Calculated properties

ScC₃Bi₄ in P4/mmm, #123 by r²SCAN+rVV10 => formation energy 0.58 eV per atom
Cr₂Te₃ in P6₃/mmc, #194 by r²SCAN+rVV10 => volume 25.2 Å³ per atom; vs measured: Cr2Te3 (P-31c): volume 24.27 Å³/atom (diffraction)
monoclinic GeP in C2/m, #12 by DFT-r2SCAN => bulk modulus 25 GPa
CrRhPt₂ in P4/mmm, #123, (212) face by DFT-r2SCAN => work function 4.74 eV
NiAs-type RhBi in P6₃/mmc, #194 by anisotropic Eliashberg theory in PBEsol, with spin-orbit coupling => superconducting temperature by anisotropic Eliashberg theory, with spin-orbit coupling 4.9 K
Ba₃Cd₂Sc₂P₂O₅ in I4/mmm, #139, (103) face by DFT-r2SCAN => surface energy 0.85 J/m²
Zn₅O₄ in I4̄, #82 by r²SCAN+rVV10 => formation energy -1.42 eV per atom
MnAlB₃O₇ in C2/m, #12 by r²SCAN+U => formation energy -2.70 eV per atom
Ni3O4 in Cmmm by r²SCAN+U (remark: not an altermagnet) => spin polarisation of a current along its best direction 0.00 %, largest altermagnetic splitting 0.00 eV, mean altermagnetic splitting 0.000 eV
Mn₃O₂(OH)₂ in I2₁3, #199 by r²SCAN+U, by a search for non-collinear orders => net moment with spins free to turn 0.00 μB per formula unit
CuMgCrTe₃ in P2₁/m, #11 by r²SCAN+rVV10 => volume 24.1 Å³ per atom
Zr₁₈Ti₅Mo₃Co₂ in P6̄m2, #187 by DFT-r2SCAN => formation energy -0.03 eV per atom
Zn₃In in P3̄, #147, spin-paired calculation by DFT-r2SCAN => density 7.09 g/cm³, cohesive energy 1.67 eV/atom, states at Fermi level 0.321 per eV per atom
ZnSn₂Sb₂ in P6₃/mmc, #194 by r²SCAN+rVV10 => theoretical band gap 0.00 eV
MgW2MoN6 in Cmcm by DFT-r2SCAN => volume 11.8 Å³ per atom
TiTa₂Co₉ in P3̄m1, #164, double counting: fixed, bands: r2scan, kelvin: 600 by r²SCAN+DMFT at 600 K with a fixed double counting, paramagnetic => paramagnet's gap by DMFT 0.0 eV, mass enhancement by DMFT 1.41, paramagnet's largest lasting local moment along one axis by DMFT 0.19 μB
Cu₂Sc₂O₅ in I4₁/amd, #141 by r²SCAN+U => magnetic moment 0.00 μB per atom
Au₂IrWSe₆ in P2₁, #4 by r²SCAN+rVV10 => volume 23.0 Å³ per atom
NbVSe₈ in P422, #89 by DFT-r2SCAN => magnetic moment 0.00 μB per atom
La2NbO5 in C2/m by DFT-r2SCAN => formation energy -3.29 eV per atom
Fe8Si in R-3 by DFT-r2SCAN => density 7.57 g/cm³, energy above competing phases -2 meV/atom, cohesive energy 4.78 eV/atom, states at Fermi level 0.51 per eV per atom
Mn₂GeSe₅ in P3̄m1, #164 by r²SCAN+rVV10 => formation energy -0.51 eV per atom
Mn₂MoF₇ in C222₁, #20 by DFT-HSE06 => volume 13.6 Å³ per atom
K₂TiO₃ in Cmcm, #63 by r²SCAN+rVV10 => formation energy -2.70 eV per atom; vs measured: formation enthalpy -2.781 eV/atom